## tetragonal Zn2SiO4 (I-42m), at 12 gigapascals
r²SCAN results
remark: doubtful: two programs disagree under PBEsol
lattice thermal conductivity along the c axis at 300 K: 14.24 W/(m K)

## orthorhombic WB2 (Pmmn)
LDA results
volume: 9.2 Å³/atom
experiment: WB2 (P6/mmm): volume = 8.03 Å³/atom (diffraction)

## tetragonal Ba2LuO3Br (P4/nmm)
HSE06 results
computed band gap: 4.88 eV

## tetragonal MnCuAl (P4/nmm)
GGA-PBEsol results
remark: without LO-TO splitting
highest zone-center phonon frequency: 353 cm-1